{"formula": "LaPt", "sg": "Cmcm", "xc": "SevenNet-0 (machine-learned potential)", "volume [Å³ per atom]": 25.5}
{"formula": "trigonal In4Se3S", "sg": "P3m1", "xc": "PET-OMAD-S+D3(BJ) (machine-learned potential)", "volume [Å³ per atom]": 26.6}
{"formula": "cubic Hf3N4", "case": "under biaxial strain of -2% in the (111) plane", "xc": "PBE", "electron effective mass [electron masses]": 0.39}
{"formula": "Co2Al5", "sg": "P63/mmc", "case": "+1.6% biaxial strain in the (0001) plane", "xc": "MEAM (force field)", "volume [Å³ per atom]": 14.4, "expt.": "unstrained Co2Al5 (P63/mmc): volume = 13.67 Å³/atom (diffraction)"}
{"formula": "NiSi2", "sg": "Fm-3m", "xc": "r2SCAN", "volume [Å³ per atom]": 13.0, "expt.": "volume = 13.17 Å³/atom (diffraction)"}
{"formula": "In4PAs2Sb", "sg": "Cm", "xc": "GFN1-xTB (tight binding)", "lowest optical phonon at the zone centre (negative if imaginary) [cm⁻¹]": -32.21}
{"formula": "ScInO3", "sg": "R3c", "case": "-0.5% biaxial strain in the (10-10) plane", "xc": "PBEsol", "energy relative to the unstrained cell [meV/atom]": 0.485, "mean in-plane stress, positive in tension [GPa]": -1.268}
{"formula": "Zn2ZrTiO6", "sg": "C2/m", "xc": "MACE-MPA-0 (machine-learned potential)", "formation energy [eV per atom]": -2.57}